Computed values

Q: What does DFT (LDA) give for a GeSiO4(001) slab (P21) (21.4-Å-thick slab)?
A: The calculated smallest direct gap is 2.421 eV.

Task: estimate the HSE06@PBE result for a boron nitride(110) slab (F-43m) (14.0-Å-thick slab).
Answer: calculated smallest direct gap 4.527 eV
Measurements on BN (hexagonal (h-BN), P63/mmc) find a smallest direct gap of 6.4 eV (film, 300 K, photocurrent spectroscopy).

Task: estimate the HSE06@PBE result for the (110) surface of CaHF (F-43m) (11.6 Å film).
Answer: calculated smallest direct gap 5.296 eV

Task: estimate the r²SCAN+D3(BJ) result for a free-standing 2D crystal of Sb4Se3Te3 (Cm) (2 layers thick).
Answer: calculated smallest direct gap 0.515 eV

Q: What does HSE06@PBE give for an AlGa4As5(100) slab (Imm2) (4.0-Å-thick slab)?
A: The calculated smallest direct gap is 2.350 eV.
When Al0.2Ga0.8As (alloy, F-43m) is measured, the band gap is 1.7 eV (film, host layers of quantum well solar cell).

Task: estimate the DFT (LDA) result for a magnesium metasilicate(001) slab (C2/m) (16.5-Å-thick slab).
Answer: calculated smallest direct gap 2.700 eV
As measured, bulk MgSiO3 (enstatite, Pbca) has a band gap of 8.8 eV (300 K, normal-incidence specular reflectance).

Task: estimate the DFT-PBEsol result for a wurtzite indium nitride(10-10) slab (P63mc) (9.2-Å-thick slab).
Answer: calculated smallest direct gap 0.344 eV
Measurements on bulk InN (P63mc) find a band gap of 0.7 eV (approximate).

Task: estimate the HSE06@PBE result for a Li2HOI(001) slab (Pnma) (6.5-Å-thick slab).
Answer: calculated smallest direct gap 4.944 eV